Calculations on orthorhombic GaY3S6 (Cmc21, orthorhombic) with r²SCAN yield a calculated least direct gap of 2.52 eV. In the lab, it shows a band gap of 2.88 eV (powder, optical absorption edge).
Calculations on monoclinic PbBaOTe (C2/m, monoclinic) with HSE yield a calculated least direct gap of 2.40 eV.
Calculations on hexagonal KCrO2 (potassium chromite) (P63/mmc, hexagonal) with HSE yield a calculated least direct gap of 5.00 eV.
Calculations on AgCd2InSe4 (I-42m) with HSE yield a calculated least direct gap of 1.19 eV.
With HSE, we obtain for Zr2ON2 (Ibca) a calculated least direct gap of 2.89 eV and a calculated band gap with spin-orbit coupling of 2.73 eV.
With HSE, we obtain for triclinic LiLaW2O8 (lithium lanthanum tungstate) (P-1, triclinic) a calculated least direct gap of 5.09 eV and a calculated band gap with spin-orbit coupling of 4.99 eV.
With HSE06+D3, we obtain for monoclinic PbCaCl4 (C2/m, monoclinic) a calculated least direct gap of 4.69 eV, a calculated band gap with spin-orbit coupling of 4.04 eV, a density of 3.78 g/cm³ and an energy above competing phases of 65 meV/atom.
Calculations on Sc3O3(AsO4) (R3m) with HSE yield a calculated least direct gap of 6.49 eV, a calculated band gap with spin-orbit coupling of 6.31 eV, a density of 3.57 g/cm³ and an energy above competing phases of 38 meV/atom.
Calculations on monoclinic TaGaO3 (C2/m, monoclinic) with HSE yield a calculated least direct gap of 3.21 eV, a calculated band gap with spin-orbit coupling of 3.05 eV, a density of 5.61 g/cm³ and an energy above competing phases of 147 meV/atom.
Calculations on tetragonal SnK2Te5 (I4/mcm, tetragonal) with HSE yield a calculated least direct gap of 1.05 eV and a calculated band gap with spin-orbit coupling of 0.96 eV.
With HSE, we obtain for cubic IrPSe (P213, cubic) a calculated least direct gap of 2.73 eV.
With HSE06+D3, we obtain for Dy2Te4SO14 (P-1) (remark: 4f levels left out) a calculated least direct gap of 4.95 eV and a calculated band gap with spin-orbit coupling of 4.87 eV.
With HSE, we obtain for trigonal Gd2SiI2 (P-3m1, trigonal) a calculated least direct gap of 0.49 eV.
With HSE, we obtain for monoclinic In3AsP2 (Cc, monoclinic) a calculated least direct gap of 1.07 eV.
Calculations on triclinic Pt4Te3Br4 (P-1, triclinic) with HSE06+D3 yield a calculated least direct gap of 1.33 eV, a calculated band gap with spin-orbit coupling of 1.13 eV, a density of 8.70 g/cm³ and an energy above competing phases of 50 meV/atom.
With HSE, we obtain for monoclinic InHg2AgSe4 (Cm, monoclinic) a calculated least direct gap of 0.20 eV and a calculated band gap with spin-orbit coupling of 0.18 eV.
With r²SCANh, we obtain for cubic KTaO3 (potassium tantalate) (Pm-3m, cubic) a calculated least direct gap of 4.07 eV and a density of 7.06 g/cm³. In the lab, it shows a smallest direct gap of 4.15 eV (295 K, spectroscopic ellipsometry) and a density of 7.015 g/cm³ (cubic, single crystal).
Calculations on monoclinic WSrBa2O6 (C2/m, monoclinic) with HSE yield a calculated least direct gap of 4.50 eV, a density of 6.76 g/cm³ and an energy above competing phases of -37 meV/atom.
Calculations on wurtzite-kesterite ZnAg2SiS4 with HSE yield a calculated least direct gap of 3.07 eV and a calculated band gap with spin-orbit coupling of 2.96 eV. Measurements on it find an optical gap of 3.28 eV.
Calculations on tetragonal Ga2SiTe (I-42d, tetragonal) with HSE yield a calculated least direct gap of 1.57 eV.
Calculations on Mg3TeSe2 (Cmc21) with HSE yield a calculated least direct gap of 3.44 eV and a calculated band gap with spin-orbit coupling of 3.25 eV.
With HSE, we obtain for Ca2ZnN2 (I4/mmm) a calculated least direct gap of 1.96 eV. In the lab, Ca2ZnN2 (I4/mmm) shows a smallest direct gap of 1.9 eV (crystalline Ca2ZnN2, powder).
With HSE, we obtain for orthorhombic Al5As3Se3 (Pmm2, orthorhombic) a calculated least direct gap of 2.07 eV.
With HSE, we obtain for BaCuScS3 (Cmcm) a calculated least direct gap of 1.99 eV. Experiment gives it a band gap of 2.06 eV (powder, diffuse reflection spectroscopy).
Calculations on monoclinic TlGe3SbTe5 (Cm, monoclinic) with HSE yield a calculated least direct gap of 0.45 eV and a calculated band gap with spin-orbit coupling of 0.14 eV.
Calculations on triclinic W12TaSc7O48 (P1, triclinic) with HSEsol yield a calculated least direct gap of 0.54 eV, a density of 4.65 g/cm³ and an energy above competing phases of 41 meV/atom.
Calculations on Sn2As2Te5 (P-3m1) with HSE yield a calculated least direct gap of 0.30 eV and a calculated band gap with spin-orbit coupling of 0.11 eV.
Calculations on K3AuTe (Cmcm) with HSE yield a calculated least direct gap of 2.27 eV and a calculated band gap with spin-orbit coupling of 2.13 eV.
Calculations on orthorhombic zinc germanium nitride with HSE yield a calculated least direct gap of 3.25 eV. Experimentally, ZnGeN2 (Pna21) has a band gap of 3.3 eV (orthorhombic, direct).
With HSE, we obtain for Mg6Ge2Si (Immm) a calculated least direct gap of 0.79 eV and a calculated band gap with spin-orbit coupling of 0.47 eV.
Calculations on LaPS (Pnma) with HSE yield a calculated least direct gap of 1.29 eV, a calculated band gap with spin-orbit coupling of 0.76 eV, a density of 4.86 g/cm³ and an energy above competing phases of -66 meV/atom.
With HSE, we obtain for monoclinic LaP5 (lanthanum pentaphosphide) (P21/m, monoclinic) a calculated least direct gap of 1.34 eV and a calculated band gap with spin-orbit coupling of 0.44 eV.